{"compound": "ZrSi3O8", "space_group": "P3", "system": "neutral O vacancy (site 4 of 4), 36-atom cell", "method": "DFT-PBEsol", "average outward movement of the atoms coordinating the defect site [Å]": -0.256, "maximum displacement of a host atom from its unrelaxed position [Å]": 0.303}
{"compound": "CaYAsS(110) surface", "space_group": "P4/mmm", "system": "8.5 Å film", "method": "revPBE", "electron affinity χ [eV]": 3.41}
{"compound": "cesium potassium fluoride (CsKF2)", "space_group": "P4/mmm", "method": "DFT (LDA)", "computed E_gap [eV]": 4.97}
{"compound": "rock salt aluminium nitride", "expt.": "AlN (2H, P63mc): band gap 6.2 eV (direct)", "method": "HSE06@PBE", "computed E_gap [eV]": 5.90}
{"compound": "MoGeSi(110) surface", "space_group": "I4mm", "system": "4.6 Å film", "method": "PET-OMAD-S (machine-learned potential)", "surface formation energy [J m⁻²]": 1.88}
{"compound": "bcc elemental iron(110) surface", "system": "16.0 Å film", "expt.": "work function 5.05 eV (bcc, single crystal, (110) face)", "method": "DFT-PBE", "electron work function [eV]": 4.79}
{"compound": "α-quartz silicon dioxide", "expt.": "volume 12.55 Å³/atom (diffraction)", "method": "DFT-PBEsol", "mean atomic volume [Å^3/atom]": 12.9}
{"compound": "GeSi3(11-20) surface", "space_group": "R3m", "system": "11.6 Å film, hydrogen-capped", "method": "DFT (r2SCAN)", "electron affinity χ [eV]": 3.54}